How well do first-principles methods describe NaCuZrSe3 (Pnma)?

### Band gap
| source | value | notes |
|---|---|---|
| expt. | 1.0 eV | optical gap, at an unstated temperature, by diffuse reflectance, on a powder |
| DFT-r2SCAN | 0.51 eV | calculated |
| r2SCAN+rVV10 | 0.47 eV | calculated |
| DFT-HSE06 | 1.04 eV | calculated |
| TASK | 0.80 eV | calculated |
| DD-RSH-CAM with spin-orbit coupling | 1.30 eV | calculated |